PuP (Fm-3m): calculated and measured properties

Formation energy: calculated: DFT (r2SCAN) -1.485 eV/atom | experiment: -318 kJ/mol, or -1.6479 eV/atom (formation enthalpy, 298 K)
Volume: calculated: DFT (PBEsol) 21.63 Å³/atom; SevenNet-0 (machine-learned potential) 22.8 Å³/atom; DFT-LDA 21 Å³/atom; DFT (r2SCAN) 23.45 Å³/atom; PET-OMat-S (machine-learned potential) 22.6 Å³/atom; BEEF-vdW 23.33 Å³/atom | experiment: 22.71 Å³/atom (diffraction)
Density: calculated: DFT (r2SCAN) 9.74 g/cm³; DFT (PBEsol) 10.56 g/cm³ | experiment: 9.87 g/cm³ (fcc); 9.974 g/cm³ (X-ray); 9.9 g/cm³ (100% theoretical density); 9.85 g/cm³ (fcc)